Simulation summary

K2AgBi (Cmcm) was studied in HSE06, where its ΔH_f equals -0.40 eV atom⁻¹.
FeCrVO7 (iron chromium vanadium oxide) (R3, #146) was studied in r2SCAN+U, where its volume per atom equals 16.3 Å3/atom.
Within r2SCAN, dolomite-type SrSn(BO3)2 (R-3, #148) is found to have a net magnetic moment μ of 0.00 μ_B/atom.
Within r2SCAN+rVV10, MnAsTe3 (R-3, #148) is found to have a crystallographic density D_x of 5.71 g/cc and a cohesive energy per atom of 2.96 eV atom⁻¹.
mercuric tungstate (I41/amd, #141) was studied in r2SCAN, where its ΔH_f equals -1.58 eV atom⁻¹. As measured, HgWO4 (C2/c) has a formation enthalpy of -937 kJ/mol (298 K).
Within r2SCAN, RbScCl2F2 (P4/mmm, #123) is found to have a ΔH_f of -3.22 eV atom⁻¹.
MS2-lithium monoboride (P63/mmc, #194) was studied in linear response in PBEsol, where its electron-phonon coupling strength equals 0.48.
Within PBE, UIr2Ge2 (P4/nmm) is found to have a ΔH_f of -0.47 eV atom⁻¹.
CoAlBO4 (Imma, #74) was studied in r2SCAN+U, where its crystallographic density D_x equals 4.77 g/cc and its energy relative to competing phases equals 292 meV per atom.
MnNbO4 (manganese niobium oxide) (I-4m2, #119) was studied in r2SCAN, where its volume per atom equals 12.2 Å3/atom.
MnCrTe2 (manganese chromium telluride) (P-3m1, #164) was studied in r2SCAN, where its volume per atom equals 24.1 Å3/atom.
Within r2SCAN+rVV10, NaCr3S3 (P63/m) is found to have a maximum atomic magnetic moment μ_max of 3.00 μ_B, a magnetisation μ_0M of 0.00 T and an energy by which FM order is favored over the best competing order of -355 meV per magnetic atom.
Within r2SCAN+U, MnAl2SiO6 (C2) is found to have a ΔH_f of -2.99 eV atom⁻¹.
LaYOs4Si4 (lanthanum yttrium osmium silicide) (P4/nmm, #129) was studied in r2SCAN, where its volume per atom equals 17.3 Å3/atom.
Within PBE0, triclinic neodymium borate is found to have a ΔH_f of -3.19 eV atom⁻¹.
Within r2SCAN+rVV10, Ir3TeBr7 (P3m1, #156) is found to have an exfoliation energy per unit area of 15.0 meV/Å^2.
Within r2SCAN, Th2Co14Ni3 (R-3m) is found to have a maximum atomic magnetic moment μ_max of 1.90 μ_B, a magnetisation μ_0M of 1.12 T, a modulus of the electron spin polarization P(E_F) of 64 % and an energy by which FM order is favored over the best competing order of 101 meV per magnetic atom.
Ba3Ti2Tc2O11 (barium titanium technetium oxide) (Cmm2, #35) was studied in r2SCAN, where its maximum atomic magnetic moment μ_max equals 1.49 μ_B, its magnetisation μ_0M equals 0.00 T and its energy by which FM order is favored over the best competing order equals -394 meV per magnetic atom.
Within r2SCAN+D4, As3SeS5I (P-1, #2) is found to have a volume per atom of 28.4 Å3/atom.
stibivanite (VSb2O5) (C2/c) was studied in r2SCAN+U, where its net magnetic moment μ equals 0.00 μ_B/atom.
Within HSE06, ZnMoN2 (zinc molybdenum nitride) (R3m, #160) is found to have a calculated direct band gap of 1.29 eV.
Au5Hg2P6 (gold mercury phosphide) (C2/m, #12) was studied in r2SCAN+rVV10, where its volume per atom equals 20.0 Å3/atom.
NdMnReO6 (neodymium manganese rhenium oxide) (P21, #4) (pH: 7) was studied in a Pourbaix diagram (r2SCAN+U, with tabulated energies of ions and oxides), where its Pourbaix decomposition energy at pH 7 and 1.23 V equals 0.18 eV atom⁻¹, its fraction of atoms, not counting oxygen and hydrogen, that pass into solution or the gas phase at pH 7 and a potential of 1.23 V equals 50 % and its volume of oxygen-bearing solid decomposition products relative to the original volume at 1.23 V and pH 7 equals 0.4.
Li2CuVS4 (I-4) was studied in r2SCAN+rVV10, where its crystallographic density D_x equals 2.78 g/cc, its energy relative to competing phases equals 38 meV per atom and its cohesive energy per atom equals 4.11 eV atom⁻¹.